## B20 CoSi [P213], +1.5% uniaxial strain along [111]
GFN1-xTB (tight binding) results
volume: 11.5 Å³ per atom

## tetragonal BaHgIn<sub>3</sub> [I-4m2, no. 119]
hybrid DFT (HSE06) results
volume: 29.8 Å³ per atom

## orthorhombic YSc<sub>4</sub>InN<sub>6</sub> [Pmmm, no. 47]
DFT (r2SCAN) results
volume: 12.2 Å³ per atom

## rhombohedral Zr<sub>2</sub>CO [R-3m, no. 166], uniaxial strain ∥ [0001]: +0.5%
DFT (r2SCAN) results
volume: 12.7 Å³ per atom

## triclinic OsSi<sub>4</sub>As<sub>4</sub> [P1, no. 1]
DFT-PBEsol results
volume: 18.7 Å³ per atom

## tetragonal Ba<sub>3</sub>Mg<sub>2</sub>Zn [P4/mmm, no. 123]
DFT (r2SCAN) results
volume: 39.1 Å³ per atom

## rhombohedral ScIn<sub>3</sub>S<sub>6</sub> [R3, no. 146]
DFT (r2SCAN) results
volume: 22.0 Å³ per atom

## chalcopyrite MgSiAs2 [I-42d], +3% biaxial strain in the (001) plane
DFT-PBEsol results
volume: 23.5 Å³ per atom

## AgLi2PS4 [I-42m]
DFT (r2SCAN) results
volume: 19.9 Å³ per atom

## ZrGe5O3 [P31m]
DFT (r2SCAN) results
volume: 15.4 Å³ per atom

## rhombohedral CsKH<sub>2</sub> [R3m, no. 160]
DFT-PBEsol results
volume: 25.7 Å³ per atom

## tetragonal RuCd<sub>2</sub> [I4/mcm, no. 140]
optB86b-vdW results
volume: 19.1 Å³ per atom

## orthorhombic RuAl<sub>2</sub> [Fddd, no. 70]
revTPSS results
volume: 13.7 Å³ per atom

## CuAu-ordered CuInSe<sub>2</sub>
DFT (LDA) results
volume: 23.3 Å³ per atom
measured: CuInSe2 (I-42d): volume 24.29 Å³/atom (diffraction)

## rhombohedral Ba<sub>2</sub>LaTaO<sub>6</sub> [R-3, no. 148], -2% (0001) biaxial strain
DFT-PBEsol results
volume: 15.6 Å³ per atom

## tetragonal AgCdSbO<sub>4</sub> [I-4, no. 82]
DFT (r2SCAN) results
remark: doubtful: two programs disagree under PBEsol
volume: 17.8 Å³ per atom

## tetragonal BeMgGe<sub>2</sub>As<sub>4</sub> [I-42m, no. 121]
r2SCAN+SOC results
volume: 22.1 Å³ per atom

## monoclinic Ti<sub>4</sub>AsSbBi<sub>2</sub> [P2/m, no. 10]
DFT (r2SCAN) results
volume: 21.5 Å³ per atom

## hexagonal Al<sub>4</sub>SiC<sub>4</sub> [P6<sub>3</sub>mc, no. 186], +0.75% (0001) biaxial strain
DFT-PBEsol results
volume: 11.4 Å³ per atom
measured: unstrained Al4SiC4 (P63mc): volume 11.20 Å³/atom (298 K, diffraction)

## tetragonal CsRbMg<sub>2</sub>As<sub>2</sub> [P4mm, no. 99]
vdW-DF3-opt1 results
volume: 29.0 Å³ per atom

## 4H-SiC, +0.5% (10-10) biaxial strain
GFN1-xTB (tight binding) results
volume: 11.4 Å³ per atom
measured: unstrained SiC (R3m): volume 10.36 Å³/atom (diffraction)

## rhombohedral MgHf<sub>2</sub>C [R3m, no. 160]
SCAN results
volume: 17.9 Å³ per atom

## γ′-Ni<sub>3</sub>Ga
DFT (r2SCAN) results
volume: 11.1 Å³ per atom

## tetragonal Ag<sub>2</sub>HgGeTe<sub>4</sub> [I-4, no. 82]
r2SCAN+D3(BJ)+SOC results
volume: 31.7 Å³ per atom